PdPtRuW in Pmmm by r²SCAN -> calculated band-gap energy 0.00 eV
L12 Pt₃Ti, uniaxial strain ∥ [111]: +2% by r²SCAN -> V/N 15.2 Å^3/atom [measured: unstrained Pt3Ti (Pm-3m): volume 14.80 Å³/atom (diffraction)]